- CdNiF5 (P-1): r2SCAN+U volume per atom 13 Å3/atom
- γ-Ag3SI: r2SCAN+rVV10 volume per atom 23 Å3/atom [observed: volume 23.27 Å³/atom (diffraction)]
- EuAu6Si3 (C2/m): r²SCAN volume per atom 20 Å3/atom
- BeAl2O4 (P-3m1): r²SCAN volume per atom 8 Å3/atom [observed: BeAl2O4 (Pnma): volume 8.12 Å³/atom (298 K, diffraction)]
- MgMnBi2 (P-3m1): r²SCAN volume per atom 26 Å3/atom
- Ba3Ho2O6 (Cmcm): HSE volume per atom 18 Å3/atom
- K3Na3TcAs3O (P63mc): r²SCAN volume per atom 27 Å3/atom
- Mn3CoSb2Te2 (P2/m): r2SCAN+rVV10 volume per atom 21 Å3/atom
- MgMnIrO6 (P312): r²SCAN volume per atom 10 Å3/atom
- BaGa2GeS6 (P1): r²SCAN volume per atom 24 Å3/atom
- BeGeN2 (Pmc21): HSE volume per atom 9 Å3/atom
- ScVCl2F4 (P1): r2SCANh volume per atom 16 Å3/atom
- K2LiAlF6 (P-3m1): r²SCAN volume per atom 12 Å3/atom [observed: volume 12.52 Å³/atom (diffraction)]
- Ni2MnS3 (P63/mcm): r²SCAN volume per atom 15 Å3/atom
- Ce3AcTe2F8 (Pmc21): r2SCAN+U volume per atom 18 Å3/atom
- NaTe4 (P-1): r2SCAN+rVV10 volume per atom 32 Å3/atom
- GaAl3As4 (P-4m2): r2SCAN+rVV10 volume per atom 23 Å3/atom
- Y3Ni3Sb2Te (Imm2): GGA-PBE volume per atom 21 Å3/atom
- NaReO4 (Cmcm): r²SCAN volume per atom 16 Å3/atom
- LuRuO4 (Cm): r²SCAN volume per atom 12 Å3/atom
- Dion–Jacobson CsBa2Nb3O10: r²SCAN volume per atom 16 Å3/atom [observed: volume 15.40 Å³/atom (diffraction)]
- ScCoNi4 (F-43m): r²SCAN volume per atom 12 Å3/atom
- ScAlO3 perovskite: GGA-PBE volume per atom 10 Å3/atom [observed: volume 9.30 Å³/atom (283 K, diffraction)]
- KPtTl (P63/mmc): GGA-PBE volume per atom 31 Å3/atom
- Cs3Al4Rh2F21 (Cmcm): r2SCAN+rVV10 volume per atom 15 Å3/atom
- Lu3SnN (Pm-3m): r²SCAN volume per atom 20 Å3/atom
- CrTiSe2 (P-3m1): r²SCAN volume per atom 18 Å3/atom
- HgGaCl4 (P-1): rev-vdW-DF2 volume per atom 27 Å3/atom
- Mg2MnPI3 (Pmm2): r²SCAN volume per atom 33 Å3/atom
- CaLaNi10 (Immm): r²SCAN volume per atom 14 Å3/atom
- BiIrS (P213): vdW-DF3-opt2 volume per atom 20 Å3/atom
- LuCo4B (P6/mmm), no spin: r²SCAN volume per atom 12 Å3/atom